First-principles data

1. α-quartz silica (P3221), (0001) surface, 5.5 Å film: DFT (PBE) EA 4.86 eV [experiment: SiO2 (amorphous): electron affinity = 0.9 eV (298 K)]
2. LaNi2Si2 (lanthanum nickel silicide) (I4/mmm), (100) surface, 4.1 Å film: SevenNet-0 (machine-learned potential) γ_surf 1.10 J m-2
3. LiTiO2 (P4/mmm), H substituting for O (next to 4 Li and 2 Ti), 1 in 16: DFT (PBE) unit cell dimension a 2.965 Å, unit cell dimension c 4.010 Å, average distance from the impurity site to the 6 nearest atoms 2.159 Å, relative change in volume per atom 0.518 %
4. ZrPtGe2 (Pmn21), (100) surface, 8.2 Å film: DFT (PBE) DOS within ~0.2 eV of E_F 0.523 states/eV per atom
5. MoPt2-type VPt2 (Immm): PET-MAD-S 1.6 (machine-learned potential) average volume per atom 14.4 Å³ per atom [experiment: volume = 14.39 Å³/atom (diffraction)]
6. rock-salt CaSe (Fm-3m), (001) surface, 11.9 Å film: DFT (PBE) γ_surf 0.37 J m-2
7. TaSiC2 (R3m): PET-OMat-S (machine-learned potential) (remark: without LO-TO splitting) maximum zone-center phonon frequency (no LO-TO splitting) 722 cm^-1
8. Al3Tl3P3SbAs2 (P31m), As(Tl) (q = 0) (next to 1 As and 3 P), 36-atom cell: DFT (PBEsol) mean outward relaxation of the nearest neighbours around the defect -0.064 Å, largest atomic shift in the host crystal 0.123 Å
9. CsI (Fm-3m): HSE06@PBE calculated band-gap energy 4.93 eV [experiment: CsI (Pm-3m): band gap = 6.4 eV (host lattice of activated phosphor)]
10. Sc5InN6 (scandium indium nitride) (P-3m1), V(Sc) (q = 0) (site 3 of 3), 48-atom cell, from the pure elements: BLYP (remark: doubtful: it includes the strain energy of another functional's geometry) formation enthalpy 8.88 eV
11. GeSi3C3Sn (P3m1): r2SCAN+SOC DOS within ~0.2 eV of E_F 0.121 states/eV per atom
12. PtNi2CuAl6 intermetallic (P3m1), (11-20) surface, 8.2 Å film: r2SCAN meta-GGA work function 4.81 eV
13. ordered Hf0.5Ti0.5B2 (Immm): DFT (PBE) bulk modulus B 250 GPa
14. Li (lithium) (Fm-3m), (001) surface, 19.4 Å film: PET-OMat-S (machine-learned potential) γ_surf 0.44 J m-2
15. titanium dioxide(B), (100) surface, 5.9 Å film: LAK (remark: doubtful: it includes the strain energy of another functional's geometry) γ_surf 0.64 J m-2 [experiment: TiO2 (rutile, P42/mnm): mean surface energy = 2.2 J/m² (surface enthalpy)]
16. Ta5Nb3C2N2 (Pm): PET-OMat-S (machine-learned potential) polycrystalline shear modulus in the Voigt-Reuss-Hill approximation 99.97 GPa, polycrystalline Young's modulus (Hill) 262.3 GPa, largest normal-mode wavenumber at the simulation cell's Brillouin-zone center 656.1 cm^-1, mixing energy relative to Nb4CN and Ta4CN in the P21/m structure -3.424 meV/atom, Poisson's ratio ν_H in the Hill approximation 0.312, polycrystalline longitudinal elastic wave velocity v_l 5.452 km s⁻¹